Compound	Symmetry	System	measured	Method	Remark	Result
AsMg₃Sb	Pm	Li at the Mg position (10-fold site), 1/18 substitution	-	PBE+D3	-	calculated largest spacing between adjacent energy levels near the Fermi level 0.330 eV; calculated gap between the highest occupied and lowest unoccupied levels 0.000 eV
Bi₅SbSeTe₈	-	neutral Se antisite on the Te site (site 2 of 8) in a sheet, 30-atom simulation cell	-	HSEsol	-	calculated largest spacing between adjacent energy levels near the Fermi level 1.149 eV; calculated gap between the highest occupied and lowest unoccupied levels 1.149 eV
GaO₄TlZn	R3m	-	-	PBE	-	calculated largest spacing between adjacent energy levels near the Fermi level 0.489 eV; calculated gap between the highest occupied and lowest unoccupied levels 0.489 eV
wurtzite AlP	P6₃mc	Si at the P position, 1/18 substitution	undoped AlP (zincblende, F-43m): band gap 2.45 eV (298 K, indirect)	PW91	doubtful: the moment doesn't fit the electron count, so bands are partly filled on this k-mesh	calculated largest spacing between adjacent energy levels near the Fermi level 1.631 eV; calculated gap between the highest occupied and lowest unoccupied levels 0.000 eV
Al₃CdGaO₈Zn	R3m	neutral O vacancy (next to 3 Al and 1 Zn), 28-atom simulation cell	-	PBEsol	-	calculated largest spacing between adjacent energy levels near the Fermi level 1.498 eV; calculated gap between the highest occupied and lowest unoccupied levels 1.498 eV
LiPSe2	Cc	I substituting for Se (2-fold site), under +2.4% of biaxial strain in the (100) plane (on the ordered crystal's own axes), 1 in 16	-	HSE03	-	calculated largest spacing between adjacent energy levels near the Fermi level 0.438 eV; calculated gap between the highest occupied and lowest unoccupied levels 0.000 eV
Mg18Te17S	R3m	-	-	PBEsol	-	calculated largest spacing between adjacent energy levels near the Fermi level 2.277 eV; calculated gap between the highest occupied and lowest unoccupied levels 2.277 eV
Ga3AlO6	Cm	neutral Al-on-Ga antisite (site 3 of 3), 30-atom cell	Al0.5Ga1.5O3 (alloy, monoclinic beta, C2/m): band gap 5.15 eV (film, XPS energy loss onset)	PBEsol	-	calculated largest spacing between adjacent energy levels near the Fermi level 2.741 eV; calculated gap between the highest occupied and lowest unoccupied levels 2.741 eV
HfZrO4	P-4m2	neutral Zr vacancy, 24-atom cell	-	HSE06@PBE	-	calculated largest spacing between adjacent energy levels near the Fermi level 3.452 eV; calculated gap between the highest occupied and lowest unoccupied levels 1.550 eV; net μ_spin per cell 4 Bohr magnetons; maximum local spin moment 0.416 Bohr magnetons
AgAsK₂	Cmcm	-	-	HSE06@PBE	-	calculated largest spacing between adjacent energy levels near the Fermi level 1.703 eV; calculated gap between the highest occupied and lowest unoccupied levels 1.703 eV
SiC	P3m1	N substituting for C (site 1 of 5), 1 in 20	undoped SiC (6H): band gap 3.0 eV (approximate value)	LDA	-	calculated largest spacing between adjacent energy levels near the Fermi level 1.468 eV; calculated gap between the highest occupied and lowest unoccupied levels 0.000 eV
rutile GeO2	P42/mnm	neutral O interstitial, 48-atom cell	undoped GeO2 (rutile, P42/mnm): band gap 4.68 eV	PBEsol	-	calculated largest spacing between adjacent energy levels near the Fermi level 1.671 eV; calculated gap between the highest occupied and lowest unoccupied levels 1.671 eV
NiO	R3̄m	neutral O vacancy, 28-atom simulation cell	undoped NiO (R-3m): band gap 4.0 eV (powder, O K-edge x-ray emission and absorption)	PBE	-	calculated largest spacing between adjacent energy levels near the Fermi level 0.508 eV; calculated gap between the highest occupied and lowest unoccupied levels 0.508 eV
Al₅BP₆	Cm	-	-	LDA	-	calculated largest spacing between adjacent energy levels near the Fermi level 1.124 eV; calculated gap between the highest occupied and lowest unoccupied levels 1.124 eV
ordered MgSe₀.₇₅Te₀.₂₅	Cm	Sb at the Se position (site 1 of 3), -1.5% biaxial strain in the (001) plane ({10-11} of the parent hexagonal lattice), 8.33% Sb doping	-	r2SCAN+rVV10	-	calculated largest spacing between adjacent energy levels near the Fermi level 1.439 eV; calculated gap between the highest occupied and lowest unoccupied levels 0.500 eV
Ga₃SeTe₂	-	2D form	-	PBEsol	-	calculated largest spacing between adjacent energy levels near the Fermi level 1.607 eV; calculated gap between the highest occupied and lowest unoccupied levels 1.607 eV
ordered Ge₀.₆₂₅Si₀.₃₇₅	Cm	Al at the Si position (site 3 of 3), 1/12 substitution	-	GFN1-xTB (tight binding)	-	calculated largest spacing between adjacent energy levels near the Fermi level 0.308 eV; calculated gap between the highest occupied and lowest unoccupied levels 0.000 eV
InN₅Sc₂Y₂	R3m	-	-	HSE06	-	calculated largest spacing between adjacent energy levels near the Fermi level 1.568 eV; calculated gap between the highest occupied and lowest unoccupied levels 1.568 eV
SiGe5N8	Pm	-	-	HSEsol	-	calculated largest spacing between adjacent energy levels near the Fermi level 3.881 eV; calculated gap between the highest occupied and lowest unoccupied levels 3.881 eV
WSSe	-	Bi substituting for Se in a sheet, 25% Bi	-	MS2	doubtful: the moment doesn't fit the electron count, so bands are partly filled on this k-mesh	calculated largest spacing between adjacent energy levels near the Fermi level 1.184 eV; calculated gap between the highest occupied and lowest unoccupied levels 0.000 eV
Mg3ZnO4	Pm-3m	-	-	HSE06@PBE	-	calculated largest spacing between adjacent energy levels near the Fermi level 4.007 eV; calculated gap between the highest occupied and lowest unoccupied levels 4.007 eV
ordered Mg₀.₈Zn₀.₂O	C2/m	Al at the Mg position (site 1 of 2), 1/12 substitution	-	PBEsol	-	calculated largest spacing between adjacent energy levels near the Fermi level 3.130 eV; calculated gap between the highest occupied and lowest unoccupied levels 0.000 eV
defect chalcopyrite CdGa₂Se₄	I4̄	-	band gap 2.47 eV (powder, 295 K, diffuse reflectance)	r2SCAN	-	calculated largest spacing between adjacent energy levels near the Fermi level 1.929 eV; calculated gap between the highest occupied and lowest unoccupied levels 1.929 eV
Ga2AlAs3	Imm2	neutral As-on-Ga antisite, 30-atom cell	-	PBEsol+D3(BJ)	-	calculated largest spacing between adjacent energy levels near the Fermi level 0.428 eV; calculated gap between the highest occupied and lowest unoccupied levels 0.428 eV
Hf₂O₈TiZr	P4̄2m	-	-	HSE06	-	calculated largest spacing between adjacent energy levels near the Fermi level 5.032 eV; calculated gap between the highest occupied and lowest unoccupied levels 5.032 eV
C₈Si₅Zr₃	P4̄	Sb at the Si position (site 4 of 4), 1/10 substitution	-	PBE	-	calculated largest spacing between adjacent energy levels near the Fermi level 0.346 eV; calculated gap between the highest occupied and lowest unoccupied levels 0.000 eV
O₈SiSnZn₄	I4̄	neutral O vacancy (next to 1 Si), 28-atom simulation cell	-	HSE06@PBE	-	calculated largest spacing between adjacent energy levels near the Fermi level 2.959 eV; calculated gap between the highest occupied and lowest unoccupied levels 2.959 eV
VCoSi	F-43m	Ti substituting for V, 25% Ti	-	revPBE	-	calculated largest spacing between adjacent energy levels near the Fermi level 0.495 eV; calculated gap between the highest occupied and lowest unoccupied levels 0.000 eV
CdS	I4̄m2	Mn at the Cd position, 25% Mn-doped, under +2% (001) epitaxial strain	undoped CdS (wurtzite, zincblende): band gap 2.42 eV (300 K, direct)	r2SCANh	-	calculated largest spacing between adjacent energy levels near the Fermi level 1.685 eV; calculated gap between the highest occupied and lowest unoccupied levels 1.685 eV; net μ_spin per cell 5 Bohr magnetons; maximum local spin moment 4.443 Bohr magnetons
Al₂S₃	R3̄c	neutral S vacancy, 30-atom simulation cell	undoped Al2S3 (P61): band gap 4.1 eV	HSE06@PBE	-	calculated largest spacing between adjacent energy levels near the Fermi level 2.308 eV; calculated gap between the highest occupied and lowest unoccupied levels 2.308 eV
Mg₃SSeTe	P3m1	neutral Mg vacancy (next to 1 Se and 3 Te), 54-atom simulation cell	-	SCAN	-	calculated largest spacing between adjacent energy levels near the Fermi level 1.530 eV; calculated gap between the highest occupied and lowest unoccupied levels 0.097 eV
ordered Ge₀.₂₅Si₀.₇₅	P1	As at the Ge position (site 1 of 3), 1/6 substitution	-	r2SCAN	-	calculated largest spacing between adjacent energy levels near the Fermi level 0.629 eV; calculated gap between the highest occupied and lowest unoccupied levels 0.000 eV